First-principles data

As6 Mo1 Ta2 (C222) | PBEsol | volume per atom 16.6 Å³/atom
Lu1 Ni2 O6 Ta1 (R3) | PBEsol | compression modulus 175 GPa
Mo1 O8 V2 (C2) | HSE06 (remark: doubtful: it includes the strain energy of another functional's geometry) | ΔE relative to the Cmm2 configuration 6.371 meV per atom
zinc-blende CdTe (F-43m), +4.5% shear strain between [001] and [110] | MS0 | E(ε) − E(0) 4.633 meV per atom | shear stress 0.955 GPa
Ag3 P1 S4 (I-42m), -2% biaxial strain in the (001) plane | PBEsol+D3 | volume per atom 20.3 Å³/atom [measured: unstrained Ag3 P1 S4 (Pmn21): volume 21.32 Å³/atom (diffraction)]
S3 Sn1 Sr1 (Pm-3m) | LDA | DOS within ~0.2 eV of E$_{F}$ 0.414 states/eV per atom
C$_{4}$H$_{12}$Cl$_{2}$PtS$_{2}$ (P2$_{1}$/c) | ωB97X | computed lowest direct band-gap energy E$_{dir}$ 9.181 eV
N1 O2 Y1 Zr1 (I2$_{1}$2$_{1}$2$_{1}$), at 4 GPa | mBJ | computed energy gap 3.21 eV
Nb2AuC (P63/mmc), +1% biaxial strain in the (11-20) plane | PBEsol | DOS within ~0.2 eV of E$_{F}$ 0.512 states/eV per atom | E(ε) − E(0) 2.884 meV per atom | average in-plane stress (tensile positive) 3.413 GPa
monoclinic NaSbS2 (C2/c), started as P-1 | PBEsol+D3(BJ) (remark: doubtful: it includes the strain energy of another functional's geometry) | ΔE relative to C2/m 9.65 meV per atom
B1 Co2 (I4/mcm), spins ferromagnetic | N12 | volume per atom 8.6 Å³/atom [measured: B1 Co2 (I4/mcm): volume 8.85 Å³/atom (diffraction)]
AuIn2 (Fm-3m), -1.5% uniaxial strain along [111] | HSE06 | DOS within ~0.2 eV of E$_{F}$ 0.304 states/eV per atom | average electron speed at the Fermi level 13.62 10⁵ m/s
Ge1 O4 W1 (Pnna), +2% biaxial strain in the (001) plane | PET-MAD-S 1.6 (machine-learned potential) | volume per atom 13.4 Å³/atom
IrPdNi4Ge4Si2 (I4mm), +0.8% biaxial strain in the (100) plane | r2SCAN+rVV10+SOC | computed energy gap 0.00 eV
I2 Sr2 Te1 (R-3m) | LDA (VWN) | average electron effective mass 0.64 m_0
Hf1 Rh5 (Cmmm) | vdW-DF-cx | computed energy gap 0.00 eV
Li1 Ni5 (Cmmm) | r2SCAN | magnetic moment per atom 0.50 μB per atom
Au6 Sn5 (C2/c), +1.5% biaxial strain in the (001) plane, other dimensions held | PET-OMat-S (machine-learned potential) | E(ε) − E(0) 4.801 meV per atom | average in-plane stress (tensile positive) 2.109 GPa
Hf2 O8 Ti1 V1 (C222) | LDA | DOS within ~0.4 eV of E$_{F}$ 0.301 states/eV per atom | spin polarization near the Fermi level 82.27 % | highest spin moment of any atom 0.872 Bohr magnetons
Hf4Ru5Zn (P4/mmm), at 15 GPa | HSE06 | volume per atom 15.2 Å³/atom
C1 Mo2 N4 Ta3 (P3m1) | PBEsol (remark: without LO-TO splitting) | highest-frequency Γ mode without LO–TO splitting 707 1/cm
Pb2Sn6Se7S (Cm), -1% biaxial strain in the (010) plane | r2SCAN+rVV10 | average electron effective mass 0.20 m_0
Co3 Ni2 Ru1 Si4 (C2/m) | PBEsol | E$_{form}$ -0.51 eV/atom
Fe4 In1 Ti1 (F-43m) | PET-OMat-S (machine-learned potential) | E$_{form}$ -0.15 eV/atom
Cd1 O3 Sr2 (I4/mmm) | vdW-DF-C09 (remark: doubtful) | hole effective mass (harmonic mean over directions) 1.234 m_0
Ga5 N4 P1 (I-4m2), -0.5% biaxial strain in the (001) plane | PBEsol | volume per atom 12.8 Å³/atom
Cd1 S3 Se2 Zn4 (R3m) | PET-MAD-S 1.6 (machine-learned potential) | softest optical mode frequency at q = 0 (negative if unstable) -82.77 1/cm
As1 Bi1 Rb2 Sn2 (P3m1), on the lattice of Rb2Sn2SbBi | WC (remark: doubtful: the gap is so narrow that the bands may be crossed or inverted) | computed energy gap 0.10 eV
Ba1 Bi4 Cd4 S2 Sr3 (Amm2) | SevenNet-l3i5 (machine-learned potential) (remark: without LO-TO splitting) | highest-frequency Γ mode without LO–TO splitting 254 1/cm
Ag3 Ba2 Sn4 Zn1 (P-4m2) | r2SCAN | theoretical density 7.119 g/cc | average nearest-neighbour interatomic distance 2.975 Å | lattice parameter a 4.754 Å | unit cell dimension c 11.75 Å | Zn-site bond length averaged over the 4 nearest neighbours 2.797 Å
SnS2 (R-3m), at 1 GPa | LDA | volume per atom 21.2 Å³/atom
BaAl2HfO6 (R-3) | MACE-MPA-0+D3(BJ) (machine-learned potential) | elastic stiffness coefficient c$_{44}$ 21.49 GPa | ν$_{H}$ 0.308 | polycrystalline longitudinal sound velocity 5.571 km/s | S-wave velocity of the polycrystalline material 2.937 km/s | θ$_{D}$ from the mean sound velocity 401.2 K